DFT (PBE) predicts that TiTaRu<sub>2</sub> (P4/mmm) (-0.5% [001] uniaxial strain) has a V/N of 15 Å^3/atom.

LAK predicts that La<sub>2</sub>AlRuO<sub>6</sub> (P4/mmm) (at 6 GPa) has a V/N of 12 Å^3/atom.

GFN1-xTB (tight binding) gives CuAu-ordered Ga2PAs (P-4m2) (+0.5% uniaxial strain along [001]) a V/N of 23 Å^3/atom.

DFT-LDA predicts that 2H-AlN has a V/N of 10 Å^3/atom. In the lab, it shows a volume of 10.43 Å³/atom (diffraction).